Computed values

CHGNet 0.3.0 (machine-learned potential) run on KSrCO3F (P-6m2) finished: volume = 16.6 Å³ per atom [observed: volume = 16.07 Å³/atom (293 K, diffraction)]
PET-OMat-S (machine-learned potential) run on KLaTi2O6 (P4/mmm), -1.6% biaxial strain in the (001) plane finished: volume = 12.0 Å³ per atom
rev-vdW-DF2 run on Al3B5N8 (Pmm2, orthorhombic) finished: volume = 10.3 Å³ per atom
DFT (PBEsol) run on ordered Sn0.875Si0.125 (P3m1, trigonal) finished: volume = 32.8 Å³ per atom
optB88-vdW run on NbSn3S5Se3 (P3m1, trigonal) finished: volume = 23.5 Å³ per atom
PET-OMAD-S (machine-learned potential) run on ordered Ge2.5Si0.5N4 (Pm, monoclinic), +1.5% uniaxial strain along [010] finished: volume = 12.1 Å³ per atom
PET-OMat-S (machine-learned potential) run on LaNiSi (lanthanum nickel silicide) (I41md, tetragonal), -3% biaxial strain in the (001) plane finished: volume = 20.0 Å³ per atom
PBE+D3(BJ) run on HgGaSSe (P3m1) finished: volume = 26.6 Å³ per atom
DFT-LDA run on rocksalt SnSe (Fm-3m, cubic) finished: volume = 26.5 Å³ per atom [observed: volume = 27.27 Å³/atom (diffraction)]
DFT-LDA run on Au4NCl (I-4m2, tetragonal) finished: volume = 17.5 Å³ per atom
DFT (PBE) run on SiPdGe (P4/nmm) finished: volume = 16.6 Å³ per atom
PBE+D3(BJ) run on ordered W0.75Mo0.25Te2 (Pm, monoclinic), +0.75% uniaxial strain along [001] finished: volume = 24.7 Å³ per atom
rev-vdW-DF2 run on NbWS4 (niobium tungsten sulfide) (P-6m2, hexagonal), +1.6% biaxial strain in the (0001) plane finished: volume = 19.1 Å³ per atom
r²SCAN+SOC run on Li2BiNbO6 (lithium bismuth niobium oxide) (P4/m, tetragonal), at 8 GPa finished: volume = 11.4 Å³ per atom
MACE-MPA-0+D3(BJ) (machine-learned potential) run on NaTaO3 (sodium tantalum oxide) (R3c, rhombohedral) finished: volume = 12.0 Å³ per atom [observed: NaTaO3 (Pnma): volume = 12.54 Å³/atom (diffraction)]
DFT (PBEsol) run on Ni2LuB2C (I4/mmm, tetragonal), +3% biaxial strain in the (001) plane finished: volume = 10.6 Å³ per atom